Calculated properties

- CsAsCl4 in P21: hybrid DFT (HSE06) calculated minimum direct band gap 3.72 eV, calculated E_gap with SO coupling 3.69 eV
- Cu2SiSe3 in Cc: r2SCANh calculated minimum direct band gap 1.38 eV, calculated E_gap with SO coupling 1.36 eV, ρ_calc 5.25 g/cc, formation energy ΔE_cp relative to the most competing phases -1 meV atom⁻¹ [measured: density 5.237 g/cm³ (β, monoclinic, X-ray density)]
- La6IrO12 in R-3: hybrid DFT (HSE06) calculated minimum direct band gap 2.29 eV, calculated E_gap with SO coupling 2.08 eV
- BaSm2CoO5 in Imm2: hybrid DFT (HSE06) (remark: 4f levels left out) calculated minimum direct band gap 3.18 eV
- monoclinic Sr2CaWO6: hybrid DFT (HSE06) calculated minimum direct band gap 4.69 eV, calculated E_gap with SO coupling 4.60 eV [measured: band gap 3.6 eV (powder, diffuse reflectance), optical gap 3.6 eV (at room temperature, from the onset of optical absorption)]
- CuGePS in Pca21: hybrid DFT (HSE06) calculated minimum direct band gap 1.57 eV, calculated E_gap with SO coupling 1.26 eV
- KLaTe2 in R-3m: hybrid DFT (HSE06) calculated minimum direct band gap 2.85 eV, calculated E_gap with SO coupling 1.96 eV, ρ_calc 4.58 g/cc, formation energy ΔE_cp relative to the most competing phases -97 meV atom⁻¹
- AgCuSe2 in P21/c: hybrid DFT (HSE06) calculated minimum direct band gap 1.17 eV, calculated E_gap with SO coupling 0.80 eV